{"compound": "CaMnCr4Se8", "space_group": "F-43m", "system": "uniaxially strained by +1% along [111], zero transverse strain", "method": "r²SCAN+rVV10", "net magnetic moment μ [Bohr magnetons per atom]": 1.21}
{"compound": "CaMn2Sn2", "space_group": "I4/mmm", "method": "r2SCAN", "net magnetic moment μ [Bohr magnetons per atom]": 0.00}
{"compound": "Ni3Pd", "space_group": "Pm-3m", "system": "lattice fixed to that of Ni3Fe", "method": "PBEsol", "net magnetic moment μ [Bohr magnetons per atom]": 0.59, "measured": "unstrained Ni0.75Pd0.25 (alloy, Fm-3m): saturation moment per atom = 0.59 μB"}
{"compound": "LaEuPo2", "space_group": "P4/mmm", "system": "+0.75% [001]/[100] shear strain", "method": "HSE06", "net magnetic moment μ [Bohr magnetons per atom]": 1.76}